We ran PBE+D3(BJ) on TiSnWSe6 (Cm) and found that its mean distance d_avg of the 6 nearest atoms from the W site is 2.552 Å.
We ran rev-vdW-DF2 on t-LaNbO4 (at a pressure of 5 GPa) and found that its calculated band-gap energy is 4.1 eV. Experiment gives LaNbO4 (C2/c) an optical gap of 4.35 eV (from a fit that allows for excitons, at an unstated temperature, by diffuse reflectance, on a powder).
When SnSiGe2 (No. 6) is calculated with DFT (r2SCAN), the DOS within ~0.4 eV of EF is 0.044 states/eV per atom.
We ran SevenNet-0 (machine-learned potential) on In2GaAlSe6 (Cm) and found that its bulk elastic modulus is 43 GPa.